Computed values

MnF3 (C2/c) was studied in r²SCAN+U, where its V/N equals 12.6 A^3/atom. Experimentally, MnF3 (C2/c) has a volume of 12.55 Å³/atom (diffraction).
iron(II) phosphite (P2<sub>1</sub>, #4) was studied in r²SCAN+U, where its net magnetization equals 0.00 μB per atom.
rhombohedral iron trifluoride (R-3c, #167) was studied in DFT (r2SCAN), where its maximum local magnetic moment equals 3.99 Bohr magnetons, its saturation magnetization equals 0.00 T and its energy change from FM to the most stable non-FM ordering equals -188 meV per magnetic atom. Measurements on it find an ordered moment of 4.45 μB (rhombohedral, for Fe, neutron diffraction) and a saturation magnetisation of 0.00402 T (300 K, weak ferromagnetic moment).
Within hybrid DFT (HSE06), CuAcOS (P4/nmm, #129) is found to have a theoretical minimum vertical gap between the valence and conduction bands of 2.82 eV.
Within DFT-PBE, Cs<sub>2</sub>Tl<sub>7</sub>I<sub>9</sub> (C2/m, #12) is found to have a theoretical electronic band gap of 2.64 eV.
silver metaphosphate (P2<sub>1</sub>2<sub>1</sub>2<sub>1</sub>, #19) was studied in DFT-PBE, where its enthalpy of formation equals -1.52 eV/atom.
Hf<sub>3</sub>Co<sub>4</sub>Si<sub>4</sub> (Immm, #71) was studied in DFT-PBE, where its net magnetization equals 0.00 μB per atom.
Sc2Ni3GeSi4 (Ibam) was studied in DFT (r2SCAN), where its volumetric mass density equals 5.29 g/cm³, its cohesive energy (E<sub>coh</sub>) equals 5.13 eV/atom and its density of states at the Fermi level equals 0.251 per eV per atom.
Within DFT (r2SCAN), Mg<sub>2</sub>SiS<sub>4</sub> (Pna2<sub>1</sub>, #33) is found to have a net magnetization of 0.00 μB per atom.
Within hybrid DFT (HSE06), NaMgI3 (R-3) is found to have a theoretical minimum vertical gap between the valence and conduction bands of 4.37 eV.
Within DFT (r2SCAN), NiIr<sub>2</sub> (P4/mmm, #123) is found to have a compression modulus of 319 GPa.
Within DFT-PBE, zirconium dioxide (Pbcn, #60) is found to have a volumetric mass density of 5.36 g/cm³, a decomposition energy (negative if stable) of 29 meV/atom and a cohesive energy (E<sub>coh</sub>) of 7.54 eV/atom. As measured, ZrO2 (P21/c) has a cohesive energy of 7.59 eV per atom (atomization enthalpy at 298 K, from measured heats, thermochemical cycle). As measured, ZrO2 (phase not stated) has a density of 5.8 g/cm³ (ceramic, 298 K).
NaRh2Zn3 (P6/mmm) was studied in DFT (r2SCAN), where its volumetric mass density equals 7.16 g/cm³, its cohesive energy (E<sub>coh</sub>) equals 2.95 eV/atom and its density of states at the Fermi level equals 0.624 per eV per atom.
Rb<sub>2</sub>CrI<sub>2</sub>Cl<sub>2</sub> (Cmce, #64) was studied in r²SCAN+rVV10 (remark: the magnetic order is undecided), where its net magnetization equals 0.57 μB per atom.
La<sub>2</sub>Mg<sub>2</sub>S<sub>5</sub> (Cmc2<sub>1</sub>, #36) was studied in DFT-PBE, where its theoretical minimum vertical gap between the valence and conduction bands equals 1.62 eV.
Within r²SCAN+U, FeAuF<sub>6</sub> (I4/m, #87) is found to have a volumetric mass density of 4.98 g/cm³ and a decomposition energy (negative if stable) of 104 meV/atom.
Lu<sub>6</sub>FeSb<sub>2</sub> (P-62m, #189) was studied in DFT (r2SCAN), where its net magnetization equals 0.10 μB per atom.
Cs<sub>2</sub>HgTe<sub>2</sub> (I4/mmm, #139) was studied in DFT-PBE, where its net magnetization equals 0.00 μB per atom.
MnBr (C2/m) was studied in r²SCAN+U, where its V/N equals 27.0 A^3/atom.
Na<sub>2</sub>FeIO<sub>6</sub> (P2<sub>1</sub>/c, #14) was studied in DFT (r2SCAN), where its maximum local magnetic moment equals 3.88 Bohr magnetons, its saturation magnetization equals 0.00 T and its energy change from FM to the most stable non-FM ordering equals -61 meV per magnetic atom.
KCu<sub>3</sub>Te<sub>2</sub> (P6<sub>3</sub>/mmc, #194) was studied in DFT (r2SCAN), where its volumetric mass density equals 4.36 g/cm³, its decomposition energy (negative if stable) equals 119 meV/atom and its cohesive energy (E<sub>coh</sub>) equals 3.15 eV/atom.
Within hybrid DFT (HSE06), RbNbO3 (P4mm) is found to have a theoretical minimum vertical gap between the valence and conduction bands of 4.07 eV.
inverse Heusler TiFe<sub>2</sub>Co was studied in DFT-PBE, where its V/N equals 12.2 A^3/atom.
HgBr2 (Pbca) was studied in r²SCAN+D4, where its volumetric mass density equals 6.08 g/cm³ and its decomposition energy (negative if stable) equals 29 meV/atom. Experiment gives HgBr2 (rhombic, Cmc21) a density of 6.05 g/cm³.
Li<sub>2</sub>IrSn<sub>2</sub> (I4<sub>1</sub>/amd, #141) was studied in DFT (r2SCAN), where its net magnetization equals 0.00 μB per atom.
K<sub>2</sub>SrWO<sub>5</sub> (Cmcm, #63) was studied in DFT (r2SCAN), where its volumetric mass density equals 4.74 g/cm³, its decomposition energy (negative if stable) equals 37 meV/atom and its cohesive energy (E<sub>coh</sub>) equals 5.33 eV/atom.
Within r²SCAN+rVV10, V<sub>2</sub>FeBeP<sub>2</sub> (P-4m2, #115) is found to have a net magnetization of 0.00 μB per atom.
Within DFT (r2SCAN), Li<sub>3</sub>Rh<sub>4</sub>Ga (Im-3m, #229) is found to have a maximum local magnetic moment of 0.09 Bohr magnetons, a saturation magnetization of 0.04 T, an abs((N_↑ − N_↓)/(N_↑ + N_↓)) at E<sub>F</sub> of 10 % and an energy change from FM to the most stable non-FM ordering of 0.0 meV per magnetic atom.
CsFe<sub>2</sub>O<sub>3</sub>Cl (R3m, #160) was studied in DFT-PBE, where its enthalpy of formation equals -1.41 eV/atom.
Within r²SCAN+rVV10, Ba(OH)F·2H<sub>2</sub>O (P4/nmm, #129) is found to have a theoretical electronic band gap of 5.27 eV.
Rh2O3(II)-type Fe2O3 (Pbcn) was studied in r²SCAN+U+rVV10, where its net magnetization equals 0.00 μB per atom. Measurements on Fe2O3 (maghemite (γ)) find a saturation moment per atom of 0.5 μB.
KNi<sub>2</sub>P<sub>2</sub> (I4/mmm, #139) (compare: structure) was studied in RPBE against the same structure, where its RPBE energy relative to the lower-energy structure reported for its trial equals 37 meV/atom.